{"formula": "Ge3Si3N8", "sg": "R3, #146", "case": "-3.6% isotropic strain within the (0001) plane", "xc": "PBEsol", "theoretical minimum direct band gap [eV]": 3.267}
{"formula": "cadmium selenide (CdSe)", "sg": "F-43m, #216", "case": "with the lattice vectors of CdS", "xc": "PBEsol", "theoretical minimum direct band gap [eV]": 0.726, "experiment": "unstrained CdSe (zincblende, F-43m): band gap 1.7 eV (300 K)"}
{"formula": "BAl2N3", "sg": "I-4m2, #119", "xc": "revPBE", "theoretical minimum direct band gap [eV]": 3.260}
{"formula": "MgGeN2", "sg": "P3m1", "case": "-2.25% biaxial strain in the (0001) plane", "xc": "GW (G0W0 from PBE)", "theoretical minimum direct band gap [eV]": 1.496, "experiment": "MgGeN2 (Pna21): band gap 4.28 eV (film, optical transmittance)"}
{"formula": "Al2AsN", "sg": "Cm, #8", "xc": "r²SCAN", "remark": "doubtful: the gap is so narrow that the bands may be crossed or inverted", "theoretical minimum direct band gap [eV]": 0.409}
{"formula": "hafnium dioxide (HfO2)", "sg": "P4_2/nmc, #137", "case": "-2.4% isotropic strain within the (001) plane", "xc": "PBEsol", "theoretical minimum direct band gap [eV]": 4.536, "experiment": "unstrained HfO2 (phase not stated): smallest direct gap 5.9 eV"}
{"formula": "stishovite (SiO2)", "sg": "P42/mnm", "case": "+4.5% uniaxial strain along [110]", "xc": "PBE0@PBE", "theoretical minimum direct band gap [eV]": 7.803, "experiment": "unstrained SiO2 (P42/mnm): optical gap 8.75 eV (single crystal, 290 K, optical absorption threshold)"}
{"formula": "ZrGeO4", "sg": "P-4m2", "xc": "PBEsol", "theoretical minimum direct band gap [eV]": 0.886}